At the DFT-PBEsol level, ordered InAs0.5P0.5 (space group #115) (-2.4% biaxial strain in the (001) plane) (remark: without LO-TO splitting) shows a highest zone-center phonon frequency of 307 cm⁻¹.

At the PET-OMat-S (machine-learned potential) level, intermetallic Co3Cu (space group #187) (remark: without LO-TO splitting) shows a highest zone-center phonon frequency of 277 cm⁻¹.

According to MACE-MPA-0+D3(BJ) (machine-learned potential), scandium titanium tantalum oxide (ScTiTaO6) (space group #102) (remark: without LO-TO splitting) has a highest zone-center phonon frequency of 828 cm⁻¹.

According to PET-MAD-S 1.6+D3(BJ) (machine-learned potential), HfSnTe2Se2 (space group #5) (remark: without LO-TO splitting) has a highest zone-center phonon frequency of 236 cm⁻¹.

According to PET-OMAD-S (machine-learned potential), vanadium selenide (V2Se5) (space group #139) (remark: without LO-TO splitting) has a highest zone-center phonon frequency of 315 cm⁻¹.

At the MACE-MPA-0 (machine-learned potential) level, CsCl-type CaHg (space group Pm-3m) (remark: without LO-TO splitting) shows a highest zone-center phonon frequency of 113 cm⁻¹.

At the DFT-PBEsol level, rubidium calcium hydride (Rb2CaH4) (space group #139) (-2% biaxial strain in the (110) plane) (remark: without LO-TO splitting) shows a highest zone-center phonon frequency of 1200 cm⁻¹.

According to SevenNet-0 (machine-learned potential), InAlAsBi (space group #6) (remark: without LO-TO splitting) has a highest zone-center phonon frequency of 285 cm⁻¹.

According to DFT-PBE, ordered Hf0.5Zr0.5O2 (space group #115) (+1.6% biaxial strain in the (001) plane) (remark: without LO-TO splitting) has a highest zone-center phonon frequency of 616 cm⁻¹.

At the PET-OMat-S (machine-learned potential) level, Cd6SSe2Te3 (space group #156) (remark: without LO-TO splitting) shows a highest zone-center phonon frequency of 257 cm⁻¹.

At the GFN1-xTB (tight binding) level, indium arsenide (InAs) (+1% uniaxial strain along [111]) (remark: without LO-TO splitting) shows a highest zone-center phonon frequency of 227 cm⁻¹. Measurements on unstrained InAs (zinc blende, F-43m) find a highest zone-centre phonon of 217.3 cm⁻¹ (300 K, Raman).

At the PET-MAD-S 1.6+D3(BJ) (machine-learned potential) level, CdI2-type HfS2 (remark: without LO-TO splitting) shows a highest zone-center phonon frequency of 324 cm⁻¹. In the lab, it shows a highest zone-centre phonon of 338 cm⁻¹ (Raman at room temperature).